Simulation summary

At the MACE-MPA-0 (machine-learned potential) level, MnPd8 (I4/mmm) shows a formation energy of -0.12 eV atom⁻¹.

At the DFT-HSE06 level, YZrPt6 (P4/mmm) shows a near-Fermi-level density of states (DOS, window half-width ≈ 0.2 eV) of 0.339 states/eV per atom.

Experiment gives TlCuTe2 (phase not stated) a formation enthalpy of -72.6 kJ/mol (298 K, EMF). At the DFT-HSE06 level, chalcopyrite TlCuTe2 (remark: doubtful: it includes the strain energy of another functional's geometry) shows a formation energy of -0.23 eV atom⁻¹.

According to N12, NiRb3H6 (Fm-3m) has a lowest zone-center optical phonon frequency (negative if imaginary) of 77.42 cm-1.

At the LMBJ level, Sr2AlNbO6 (Fm-3m) (-1.5% biaxial strain in the (001) plane) shows a calculated E_gap of 3.95 eV.

According to DFT-r2SCAN, theta-alumina (C2/m) has a directionally averaged hole effective mass (harmonic mean) of 4.023 m_e.

According to DFT-PBEsol, ordered InSb0.6As0.4 (C2) has a formation energy of -0.11 eV atom⁻¹.

Measurements on Kr (Fm-3m) find a band gap of 11.6 eV (exciton series limit in absorption and reflection). According to DSH, krypton (Im-3m) has a calculated min. direct gap of 12.47 eV.

At the PET-OMat-S (machine-learned potential) level, TiKTe2 (R3m) shows a second-order elastic constant C44 of 18.98 GPa, a Hill-averaged Poisson ratio of 0.264, a polycrystalline longitudinal elastic wave velocity vl of 3.528 km s⁻¹, an isotropic aggregate VS of 1.999 km s⁻¹ and a Debye characteristic temperature from elastic data of 211.7 K.

At the MS2 level, NbPd3Ge2 (P63/mmc) (remark: doubtful: it includes the strain energy of another functional's geometry) shows a formation energy of -0.42 eV atom⁻¹.

At the r²SCAN+D3(BJ) level, Ag3RhLa4 (Pmm2) (ε_biax = -2.25% in the (100) plane, all other strains zero) shows a near-Fermi-level density of states (DOS, window half-width ≈ 0.2 eV) of 0.822 states/eV per atom, a strain energy per atom of 12.51 meV atom⁻¹ and a direction-averaged in-plane stress σip (positive for tension) of -3.467 GPa.

At the DFT-r2SCAN level, CuTaVO6 (P-1) (P-1 order with 67% unlike pairs) (remark: not the ground state) shows a volumetric mass density of 6.234 g/cc, a mean distance to the closest neighbouring atom of 1.800 Å, an a-axis lattice constant of 5.153 Å, a unit-cell parameter b of 6.458 Å and a length of lattice vector c of 7.150 Å.